MS2 gives CaCu5-type LaCo5 in No. 191 an electronic density of states near the Fermi level (within about 0.2 eV) of 1.190 states/eV per atom, a spin polarisation in the vicinity of the Fermi level of -74.69 % and a largest on-site spin moment of 1.644 Bohr magnetons. Experiment gives it an ordered moment of 1.6 μB (for Co, 293 K, time-of-flight neutron powder diffraction). MACE-MPA-0 (machine-learned potential) gives Ba3In2O6 in No. 139 (-2.4% uniaxial deformation along [001]) a V/N of 18 Å³/atom. When unstrained Ba3In2O6 (I4/mmm) is measured, the volume is 17.33 Å³/atom (diffraction). PBEsol predicts that In4Sb3Bi in No. 8 has a mean bond length between the In site and its 4 nearest neighbours of 2.845 angstrom. LDA gives B1 LiH (+3% uniaxial deformation along [110]) a V/N of 8 Å³/atom. Experimentally, unstrained LiH (Fm-3m) has a volume of 8.16 Å³/atom (diffraction). PBEsol gives LaGaO3 in No. 74 a Voigt–Reuss–Hill shear modulus of 71.77 GPa, an aggregate Young's modulus Y (VRH) of 189.9 GPa, a ΔE (vs. R-3c phase) of -0.76 meV/atom, a Poisson's ratio from the Hill-averaged bulk and shear moduli of 0.323 and a longitudinal wave speed cL in a polycrystal of 6.139 km s⁻¹. PBEsol predicts that Ti3V2N5 in No. 166 (uniaxial strain ∥ [0001]: +3%, transverse dimensions constant) has a uniaxial stress (tension positive) of 15.05 GPa. PBE+D3(BJ) gives InGaTe2 in No. 187 a Voigt–Reuss–Hill shear modulus of 14.85 GPa, an aggregate Young's modulus Y (VRH) of 37.08 GPa, an elastic stiffness coefficient c11 of 59.68 GPa, an elastic stiffness coefficient c12 of 17.35 GPa, an elastic stiffness coefficient c13 of 10.22 GPa and an elastic stiffness coefficient c33 of 35.35 GPa. LDA predicts that NbMoSe3Te in No. 156 has a V/N of 21 Å³/atom. HSE06@PBE gives a sheet of Sn2PtS2Se4 (+1.6% biaxial strain in its plane) an E_vac − E_VBM of 6.3 eV. LDA gives AgBiSbI in No. 160 a formation energy of -0.2 eV per atom. PET-OMAD-S (machine-learned potential) gives gray antimony (Sb) a V/N of 30 Å³/atom. Experiment gives Sb (R-3m) a volume of 30.21 Å³/atom (299 K, diffraction). r2SCAN gives HfNbC2 in No. 123 a bulk elastic modulus of 283 GPa.